tetragonal VTaGeSi3 (P4mm, no. 99)
functional: DFT (PBEsol)
lattice constant a: 3.221 Å
lattice constant c: 8.048 Å
density: 7.731 g/cm³
mean distance to the nearest neighbour: 2.595 Å
mean distance from V to its 10 nearest neighbours: 2.615 Å

monoclinic WMo4 (C2/m, no. 12), substitutional Ta impurity at the Mo site (Ta(Mo)) (next to 6 Mo and 2 W), 12.5% Ta
functional: DFT (r2SCAN)
lattice constant a: 13.06 Å
lattice constant b: 4.481 Å
lattice constant c: 2.744 Å
mean distance from the doped site to its 8 nearest neighbours: 2.758 Å
change in volume per atom: 1.289 %

tetragonal MgSn3O4 (I4mm, no. 107)
functional: r²SCAN+D3(BJ)
lattice constant a: 5.379 Å
lattice constant c: 9.291 Å
density: 5.491 g/cm³
mean distance to the nearest neighbour: 2.071 Å
mean spacing of the layers: 4.646 Å

tetragonal Ta2NbC3 (I4/mmm, no. 139)
functional: DFT (PBEsol)
lattice constant a: 3.142 Å
lattice constant c: 13.35 Å

BaAg2ZrO4 (C2/m)
functional: DFT (PBEsol)
lattice constant a: 12.50 Å
lattice constant b: 3.439 Å
lattice constant c: 6.719 Å
density: 5.915 g/cm³
mean distance to the nearest neighbour: 2.103 Å
mean distance from Zr to its 6 nearest neighbours: 2.133 Å

SnSiO4 (Cmmm), under -1.5% of biaxial strain in the (010) plane ({110} on the underlying tetragonal axes)
functional: DFT (PBEsol)
lattice constant a: 6.181 Å
lattice constant b: 6.460 Å
lattice constant c: 2.912 Å

beta-SnTe, substitutional In impurity at the Sn site (In(Sn)), 1 in 16
functional: DFT (PBEsol)
lattice constant a: 6.281 Å
mean distance from the doped site to its 6 nearest neighbours: 3.164 Å
change in volume per atom: 0.134 %

monoclinic Hf2ZrTiS8 (P2/m, no. 10)
functional: PBE+D3(BJ)
lattice constant a: 6.155 Å
lattice constant b: 3.556 Å
lattice constant c: 11.38 Å

4H-SnS2, substitutional P impurity at the S site (P(S)) (site 2 of 2), 1 in 16
functional: PBE+D3(BJ)
lattice constant a: 3.692 Å
lattice constant c: 11.27 Å
mean distance from the doped site to its 3 nearest neighbours: 2.581 Å
change in volume per atom: -1.488 %

C15 ScAl2
functional: DFT (PBEsol)
lattice constant a: 7.527 Å
density: 3.082 g/cm³
mean distance to the nearest neighbour: 2.814 Å
mean distance from Al to its 6 nearest neighbours: 2.661 Å
experiment: a = 7.58 Å (powder XRD), density = 3.017 g/cm³ (X-ray density)

rhombohedral GaAlP2 (R3m, no. 160)
functional: DFT (r2SCAN)
lattice constant a: 3.852 Å
lattice constant c: 19.35 Å

Sr5Ca3 (I4/mmm), Ba substituting for Ca (next to 2 Ca and 10 Sr), 1 in 12
functional: DFT (PBE)
lattice constant a: 8.362 Å
lattice constant c: 11.53 Å
mean distance from the doped site to its 12 nearest neighbours: 4.219 Å
change in volume per atom: 1.253 %

cubic BaZrO3 (Pm-3m)
functional: DFT (PBEsol)
lattice constant a: 4.182 Å
density: 6.280 g/cm³
mean distance to the nearest neighbour: 2.264 Å
mean distance from Zr to its 6 nearest neighbours: 2.091 Å
experiment: a = 4.192 Å (cubic perovskite, powder, 300 K, X-ray diffraction), density = 6.232 g/cm³ (perovskite type, X-ray cell volume)

hexagonal YRu3B2 (P6/mmm, no. 191), substitutional Ti impurity at the Y site (Ti(Y)), 1 in 6
functional: DFT (PBEsol)
lattice constant a: 5.436 Å
lattice constant c: 2.978 Å
mean distance from the doped site to its 20 nearest neighbours: 3.129 Å
change in volume per atom: -0.635 %

trigonal WMoSe2Te2 (P3m1, no. 156), substitutional Sb impurity at the Se site (Sb(Se)) (next to 3 W), 1 in 8
functional: PBE+D3(BJ)
lattice constant a: 3.413 Å
lattice constant c: 13.03 Å
mean distance from the doped site to its 3 nearest neighbours: 2.718 Å
change in volume per atom: 0.181 %

Tl2AlInSe4 (I-42m)
functional: DFT (r2SCAN)
lattice constant a: 8.173 Å
lattice constant c: 6.657 Å
density: 6.471 g/cm³
mean distance to the nearest neighbour: 2.673 Å
shortest distance between two atoms: 2.423 Å

orthorhombic BiAuO3 (Ama2, no. 40)
functional: DFT (PBEsol)
lattice constant a: 5.624 Å
lattice constant b: 13.20 Å
lattice constant c: 3.953 Å
density: 10.27 g/cm³
mean distance to the nearest neighbour: 2.067 Å
shortest distance between two atoms: 1.980 Å

monoclinic In3Al2P2As3 (Cm, no. 8)
functional: DFT (PBE)
lattice constant a: 7.224 Å
lattice constant b: 4.172 Å
lattice constant c: 17.25 Å

hexagonal LiO (P6_3/mmc, no. 194)
functional: DFT (PBE)
lattice constant a: 3.159 Å
lattice constant c: 7.679 Å
density: 2.296 g/cm³
mean distance to the nearest neighbour: 1.808 Å
shortest distance between two atoms: 1.549 Å
experiment: a = 3.164, c = 7.724 Å (diffraction), density = 2.31 g/cm³ (hexagonal, 298 K)

Ta3AlC2 (P63/mmc)
functional: DFT (r2SCAN)
lattice constant a: 3.090 Å
lattice constant c: 19.21 Å
experiment: a = 3.09, c = 19.15 Å (MAX phase)

Ga5AlN6 (P3m1)
functional: DFT (PBE)
lattice constant a: 3.203 Å
lattice constant c: 15.63 Å

cubic VCoSi (F-43m, no. 216)
functional: DFT (PBE)
lattice constant a: 5.417 Å
density: 5.765 g/cm³
mean distance to the nearest neighbour: 2.346 Å
mean distance from V to its 4 nearest neighbours: 2.346 Å

NaCl-type SnSe, substitutional Bi impurity at the Sn site (Bi(Sn)), 12.5% Bi
functional: DFT (PBEsol)
lattice constant a: 5.967 Å
mean distance from the doped site to its 6 nearest neighbours: 2.992 Å
change in volume per atom: 0.780 %

rhombohedral GaAlNP (R3m, no. 160), substitutional Zn impurity at the Ga site (Zn(Ga)), 1 in 7
functional: DFT (PBE)
lattice constant a: 3.518 Å
lattice constant c: 17.72 Å
mean distance from the doped site to its 4 nearest neighbours: 2.259 Å
change in volume per atom: -0.735 %

Heusler LuAu2In
functional: DFT (r2SCAN)
lattice constant a: 6.869 Å
experiment: a = 6.822 Å

dhcp Al (P6_3/mmc, no. 194), substitutional Pb (Pb(Al)) (site 1 of 2), under +2% of biaxial strain in the (0001) plane, 1 in 36
functional: DFT (PBEsol)
lattice constant a: 2.893 Å
lattice constant c: 9.398 Å
mean distance from the doped site to its 12 nearest neighbours: 2.986 Å
change in volume per atom: 2.115 %

monoclinic Ni4Si3Ge (Pm, no. 6), substitutional Zn impurity at the Si site (Zn(Si)) (next to 2 Ge and 6 Ni), 8.33% Zn
functional: DFT (PBEsol)
lattice constant a: 5.221 Å
lattice constant b: 3.298 Å
lattice constant c: 5.666 Å
mean distance from the doped site to its 8 nearest neighbours: 2.508 Å
change in volume per atom: 0.412 %

cubic PtPdSi (F-43m, no. 216), substitutional Au impurity at the Pd site (Au(Pd)), 1 in 8
functional: DFT (r2SCAN)
lattice constant a: 5.712 Å
mean distance from the doped site to its 4 nearest neighbours: 2.524 Å
change in volume per atom: 1.042 %

hexagonal TaWS4 (P-6m2, no. 187)
functional: rev-vdW-DF2
lattice constant a: 3.247 Å
lattice constant c: 12.28 Å

altaite (PbTe), substitutional Sb impurity at the Te site (Sb(Te)), 1 in 16
functional: DFT (PBE)
lattice constant a: 6.557 Å
mean distance from the doped site to its 6 nearest neighbours: 3.229 Å
change in volume per atom: -0.506 %

orthorhombic SnSi2Ge3 (Imm2, no. 44)
functional: DFT (PBEsol)
lattice constant a: 4.048 Å
lattice constant b: 12.14 Å
lattice constant c: 5.739 Å
density: 4.625 g/cm³
mean distance to the nearest neighbour: 2.436 Å
shortest distance between two atoms other than H: 2.402 Å

TaVP2 (C2)
functional: DFT (PBEsol)
lattice constant a: 4.584 Å
lattice constant b: 10.94 Å
lattice constant c: 7.200 Å
β of the conventional cell: 108.1 °